How well do first-principles methods describe half-Heusler CePdBi?

Lattice constant a
- expt.: 6.818 Å (powder, X-ray diffraction)
- calculated, PBE: 6.868 Å